When C₁₀H₈N₂S (P1̄) is calculated with HSE06+D3(BJ), the volume per atom is 10.2 Å3/atom. Measurements on it find a volume of 10.49 Å³/atom (120 K, diffraction).